Simulation summary

ordered Sc₀.₅Al₀.₅N (space group R3m, rhombohedral) by PBE -> calculated smallest direct gap 3.171 eV
ordered ZnS₀.₅Te₀.₅ (space group P-4m2, tetragonal) by PET-OMAD-S+D3(BJ) (machine-learned potential) -> volume 23 Å³/atom
theta-Al2Cu (space group I4/mcm), at 6 GPa by PET-OMAD-S (machine-learned potential) -> elastic constant C44 36.63 GPa, Poisson's ratio (Hill average) 0.353, longitudinal speed of sound in a polycrystal 6.263 km/s, transverse speed of sound in a polycrystal 2.988 km/s, elastic Debye temperature 417.9 K [experimental value: Al2Cu (I4/mcm) at ambient pressure: Poisson's ratio = 0.34 (4.2 K, ultrasonic pulse-echo), Debye temperature = 402 K (single crystal, from elastic constants, pulse-echo-overlap elastic constants at 4.2 K)]
diamond (carbon), +0.8% uniaxial strain along [001] by PBE0@PBE -> calculated smallest direct gap 7.530 eV [experimental value: unstrained C (diamond, Fd-3m): smallest direct gap = 7.3 eV]